Computed values

crystal & space group & observed & method & largest local moment [Bohr magnetons] & magnetization [T] & absolute spin polarisation at the Fermi level [%] & energy gain of the FM state over the most stable alternative spin configuration [meV per magnetic atom] \\
\hline
C36 ZrFe2 & P63/mmc & ZrFe2 (C15, Fd-3m): saturation moment per atom 1.07 μB; ZrFe2 (Fd-3m): ordered moment 2.11 μB (for Fe, leaving out a diffuse negative magnetisation, at 4.2 K, by polarised neutron diffraction, on a single crystal) & DFT-r2SCAN & 2.60 & 0.94 & 10 & 67 \\